Compound  Symmetry  Functional  Volume [Å³ per atom]  observed
V8H3  I-4m2  r2SCAN  10.4  -
GaAuLa  I4_1md  r2SCAN  24.6  -
Bi2SnFr2  Cccm  r2SCAN+rVV10  47.1  -
CsClF2  P4/mmm  r2SCAN  25.5  -
monoclinic YLiO2  P2_1/c  HSE06  12.9  volume = 12.87 Å³/atom (diffraction)
RhSrP  P6_3/mmc  r2SCAN  21.4  -
Hg2Pr  P6/mmm  r2SCAN  25.8  -
Ba4Nb2O9  P63/m  r2SCAN+rVV10  17.5  -
PtTaSi  Pnma  r2SCAN  15.1  -
Rh3Li  Imm2  r2SCAN  13.2  -
TaGa3  I4/mmm  r2SCAN  15.6  volume = 16.05 Å³/atom (diffraction)
Al2LaGe2  P-3m1  r2SCAN  22.4  volume = 22.43 Å³/atom (diffraction)
IrAg2Br6  P-31m  vdW-DF3-opt2  26.6  -
Nb7Ti2S  Amm2  r2SCAN  17.4  -
Cs3BAs2  Immm  r2SCAN+rVV10  38.9  -
Sm2O2CN2  P-3m1  r2SCAN  15.0  -
Nb6Zr3Ge2C7  R-3m  r2SCAN  13.2  -
perovskite scandium chromite  -  r2SCAN+U  10.0  -
Al2TcReTh2  C2/m  r2SCAN+rVV10  19.7  -
Mo2PbO6  P4/mmm  PBEsol  13.0  -
Th2CuN3  Immm  r2SCAN+rVV10  16.6  -
Cr3In5O12  I2_13  HSE06  11.8  -
Ga2Mg3As4  C2  r2SCAN+rVV10  23.3  -
LiDyTi2O6  Pmc21  r2SCAN  10.8  -